Computed values

ferroelectric LiNbO₃, [11-20] axis strained uniaxially by +2%; PET-MAD-S 1.6+D3(BJ) (machine-learned potential); cell volume per atom 10.5 Å³ per atom; vs measured: unstrained LiNbO3 (R3c): volume 10.61 Å³/atom (293 K, diffraction)
ordered NiP₀.₅As₀.₅ [Amm2]; DFT-PBEsol; lattice parameter along the a axis 4.908 Å; b 3.495 Å; unit cell dimension c 18.21 Å; crystallographic density Dx 7.121 g/cm3; average distance from each atom to its closest neighbor 2.319 Å; min. P–1NN distance 2.266 Å
WMoS2Se2 [P3m1], -0.75% biaxial strain in the (0001) plane; PBE+D3(BJ); relative change in the (0001) interplanar spacing 0.279 %
cubic ReO3 [Pm-3m], at 10 GPa; DFT-PBEsol; cell volume per atom 12.9 Å³ per atom; vs measured: ReO3 (Pm-3m) at ambient pressure: volume 13.02 Å³/atom (diffraction)
ordered Mg₀.₃₇₅Zn₀.₆₂₅O [Pm], [001] axis strained uniaxially by +1%; DFT-PBEsol; hole effective mass mh* harmonically averaged over directions 0.791 m₀; strain energy per atom 0.366 meV per atom; uniaxial tensile stress (negative in compression) 1.137 GPa
ordered ZnS₀.₅Se₀.₅ [R3m]; MACE-MPA-0 (machine-learned potential); cell volume per atom 22.0 Å³ per atom
Ga₂Te₅ [I4/m]; r2SCAN+D3(BJ) (remark: doubtful: it includes the strain energy of another functional's geometry); formation energy from the elements -0.29 eV per atom
ordered Mg₀.₅Cd₀.₅Te [R3m], -3% (0001) biaxial strain; DFT-PBE; hole effective mass mh* harmonically averaged over directions 0.268 m₀
GaSbSeTe2, sheet; DFT (r2SCAN) (remark: doubtful); electron affinity (EA) 4.55 eV
hexagonal ReB2 [P63/mmc]; DFT-PBEsol; lattice parameter along the a axis 2.895 Å; unit cell dimension c 7.464 Å; crystallographic density Dx 12.74 g/cm3; average distance from each atom to its closest neighbor 1.955 Å; min. Re–1NN distance 2.225 Å; distance from Re to its farthest first-shell neighbor 2.251 Å; vs measured: a = 2.9, c = 7.478 Å (hexagonal, powder), density 12.669 g/cm³ (X-ray)
CuO₂Sn [P4/nmm]; MACE-MPA-0 (machine-learned potential) (remark: doubtful: it includes the strain energy of another functional's geometry); formation energy from the elements -1.00 eV per atom
Pt₄Si₃Ti [Pm]; DFT-PBEsol; cell volume per atom 15.4 Å³ per atom